- Ba₂ScO₃ (Immm, #71): PBEsol volume per atom 17.9 Å3/atom
- RbAgTe (P63/mmc): HSE06 volume per atom 35.2 Å3/atom
- Ru3HgSiGe (I4/mmm): PBEsol volume per atom 14.1 Å3/atom
- ordered Hf₀.₅Zr₂.₅Rh₂Cu (I4mm, #107), +1.5% (110) biaxial strain: HISS volume per atom 17.5 Å3/atom
- CdHg2Zn2Te5 (R3m): r2SCAN+D3(BJ) volume per atom 32.0 Å3/atom
- RuCoAl₂ (Fm-3m, #225): LDA volume per atom 12.0 Å3/atom
- IrAg₇ (Fm-3m, #225): PBEsol volume per atom 16.2 Å3/atom
- Ta3Cr (P4/mmm), +2% biaxial strain in the (100) plane: PBEsol volume per atom 16.3 Å3/atom
- N (Immm, #71), under 3 GPa pressure: vdW-DF3-opt1 volume per atom 14.6 Å3/atom
- ordered NaAgCl₁.₅Br₀.₅ (P4/mmm, #123): PBEsol volume per atom 21.7 Å3/atom
- ScInS₂ (P6₃/mmc, #194): PET-OMAD-S (machine-learned potential) volume per atom 21.4 Å3/atom
- A15 V3Pt (Pm-3n): PET-OMat-S (machine-learned potential) volume per atom 13.9 Å3/atom; vs experiment: volume = 13.95 Å³/atom (diffraction)